DFT results

Calculations on CsRbPb2Cl6 in P4/mmm with PBE+D3(BJ) yield a directionally averaged hole effective mass (harmonic mean) of 0.185 m0.

Calculations on half-Heusler HfNiSi with rSCAN yield a lowest zone-center optical phonon frequency (negative if imaginary) of 247.1 cm-1.

Calculations on fcc Co (treated as non-magnetic) with DFT (PBEsol) yield a DOS at the Fermi level of 2.202 states/eV per atom and an average Fermi velocity of 3.164 10⁵ m/s.

With DFT (PBE), we obtain for orthorhombic MnFe2 in Cmmm (+1.5% (001) biaxial strain) a lattice parameter along the a axis of 4.058 angstrom, a unit-cell parameter b of 8.503 angstrom, a unit cell dimension c of 3.974 angstrom, a ρ_calc of 8.072 g/cm^3, an average nearest-neighbour interatomic distance of 2.429 angstrom and a shortest center-to-vertex distance in the Mn coordination polyhedron of 2.417 angstrom.

With DFT (PBEsol), we obtain for Cu3AsSe4 in I-42m (+1.5% uniaxial strain along [001]) an atomic volume of 21.1 Å^3/atom.

With SevenNet-l3i5+D3(BJ) (machine-learned potential), we obtain for M'-YTaO4 (starting from a monoclinic Pc cell) an atomic volume of 12.4 Å^3/atom. Experimentally, YTaO4 (P2/c) has a volume of 12.21 Å³/atom (diffraction).

With DFT (r2SCAN), we obtain for delafossite PdCoO2 in R-3m (remark: doubtful) a N(E) within ~0.2 eV of E_F of 0.129 states/eV per atom.

With DFT (PBEsol), we obtain for cubic Na3AsS4 in I-43m a shear modulus (VRH average) of 7.79 GPa, an E_VRH of 21.30 GPa, an elastic stiffness constant C11 of 49.50 GPa, an elastic stiffness constant C12 of 15.42 GPa and an elastic stiffness constant C44 of 4.33 GPa.